DFT results

Within HSEsol, the (11-20) surface of wurtzite CdO (P63mc) (7.2 Å film) is found to have a calculated band gap of 1.86 eV. Experimentally, bulk CdO (Fm-3m) has an optical gap of 2.5 eV.

Ta2Si3C5 (Cm) was studied in PET-OMat-S (machine-learned potential), where its volume equals 11.9 Å³ per atom.

A two-dimensional crystal of MoZrTe4 (Cm) (1 layer) was studied in rVV10, where its formation energy equals -0.27 eV per atom.

A neutral Al-on-Yb antisite in YbGa2Al2 (I4/mmm) (25-atom cell) was studied in HISS, where its density of states within about 0.4 eV of the Fermi level equals 0.241 states/eV per atom.

Within r2SCAN, Hf2S (P63/mmc) is found to have a density of states within about 0.4 eV of the Fermi level of 0.428 states/eV per atom.

Within SevenNet-0 (machine-learned potential), Al5CuRh4 (P4/mmm) is found to have a formation energy of -0.94 eV per atom.

Within HSE06, the (001) surface of CoMo5Ta6 (Immm) (6.7 Å film) is found to have a density of states within about 0.2 eV of the Fermi level of 0.694 states/eV per atom, a spin polarisation near the Fermi level of -7.00 % and a largest spin moment on one atom of 1.902 μB.

Within DD-r²SCANH, β-TeI is found to have a calculated widest gap near the Fermi level of 1.335 eV and a calculated gap between filled and empty levels of 1.335 eV. As measured, it has a band gap of 0.78 eV (β, single crystal, thermal gap from conductivity, electrical conductivity vs temperature).

Within v2-sregTM, the Zr_Sn defect in 1T-SnSe2 (1 in 9) is found to have a calculated widest gap near the Fermi level of 0.628 eV and a calculated gap between filled and empty levels of 0.628 eV. Measurements on undoped SnSe2 (P-3m1) find a band gap of 1.31 eV (indirect absorption edge at 5-300 K).

orthorhombic MgGeN2 (Pna21) was studied in PBEsol, where its electron effective mass equals 0.24 electron masses.

Within LDA, a sheet of Li2HfBr6 (P-31m) (1 layer) is found to have an ionization energy of 7.45 eV.

A neutral Ba-on-Sr antisite (next to 2 Ba and 10 Sr) in Ba2Sr7 (P-31m) (27-atom cell, Sr-rich) was studied in SG4, where its formation energy equals -0.07 eV.

The Mn_Mg defect (site 3 of 3) in AlAg6Mg5 (C2/m) (1 in 10) was studied in PBEsol, where its density of states within about 0.4 eV of the Fermi level equals 0.321 states/eV per atom, its spin polarisation near the Fermi level equals -17.29 %, its net spin moment of the cell equals 4.247 μB and its largest spin moment on one atom equals 4.033 μB.

V2MnB4 (Imm2) was studied in r2SCAN, where its density equals 5.690 g/cm³, its mean distance to the nearest neighbour equals 1.944 Å, its mean distance from Mn to its 7 nearest neighbours equals 2.204 Å and its mean distance from V to its 7 nearest neighbours equals 2.250 Å.

The Co_Pd defect (next to 7 Ge and 1 Pd) in Pd3Ge4 (R-3m) (1 in 12) was studied in BEEF-vdW (remark: doubtful: it includes the strain energy of another functional's geometry), where its substitution energy equals 0.27 eV.

The (11-20) surface of ZnLiNaTe2 (P3m1) (13.3 Å film) was studied in optB88-vdW, where its calculated smallest direct gap equals 1.509 eV.

Vanadium at the molybdenum position in A15 PtMo3 (1 in 24) was studied in PBEsol, where its substitution energy equals -0.43 eV.

Within r²SCAN-L, Y6AsPSb4 (Cmmm) is found to have a calculated band gap of 0.00 eV.

Within r²SCAN+rVV10, the neutral Al_Pt defect in Al4NiPtCo2 (R-3m) (32-atom cell, from the pure elements) (remark: doubtful: it includes the strain energy of another functional's geometry) is found to have a formation energy of 2.85 eV.

Within PBEsol, the (010) surface of Tl2PdClBr3 (Amm2) (10.1 Å film) is found to have a surface energy of 0.17 J/m².

The neutral V_N defect (site 3 of 8) in Al4GaB3N8 (Cm) (32-atom cell, from the pure elements) was studied in SOGGA11 (remark: doubtful: it includes the strain energy of another functional's geometry), where its formation energy equals 4.29 eV.

A (101) film of Y5RuAg4 (about 10 Å thick (on the ordered crystal's own axes), with Au for the outermost Ag) was studied in rev-vdW-DF2, where its work function equals 3.70 eV.

Within r²SCAN+SOC, a neutral Sn vacancy (next to 6 S) in a sheet of TaSn3S6Se2 (36-atom cell) (remark: doubtful) is found to have a work function of 6.38 eV.

Within LDA, the (100) surface of Pt2FeW (I4/mmm) (7.5 Å film) is found to have a work function of 5.39 eV.

Within PBEsol, beta-Ga2O3 is found to have a mean distance from Ga to its 4 nearest neighbours of 1.907 Å.

Heusler Co2MnGe was studied in LDA (VWN), where its density of states within about 0.4 eV of the Fermi level equals 0.484 states/eV per atom, its spin polarisation near the Fermi level equals 41.68 % and its largest spin moment on one atom equals 2.916 μB. As measured, it has an ordered moment of 3.6 μB (L21, for Mn).

AlCu3S4 (I-42m) was studied in PBEsol, where its density of states within about 0.4 eV of the Fermi level equals 0.586 states/eV per atom.

Within LDA, As4Se3 (R-3m) is found to have a calculated gap between filled and empty levels of 0.000 eV.

The neutral V_K defect (14-fold site) in Cu3K3As2 (R-3m) (32-atom cell, from the pure elements) was studied in r2SCAN, where its formation energy equals 1.83 eV.

Within r2SCAN, CrRbCl3 (C2/c) (remark: not the ground state) is found to have a lattice constant a of 12.22 Å, a lattice constant b of 7.024 Å and a lattice constant c of 12.74 Å.

Within r²SCAN+rVV10, the Sc_Ir defect in B2 AlIr (12.5% Sc) is found to have a density of states within about 0.4 eV of the Fermi level of 0.401 states/eV per atom.

AlYCO (P63mc) was studied in PBEsol, where its formation energy equals -1.69 eV per atom.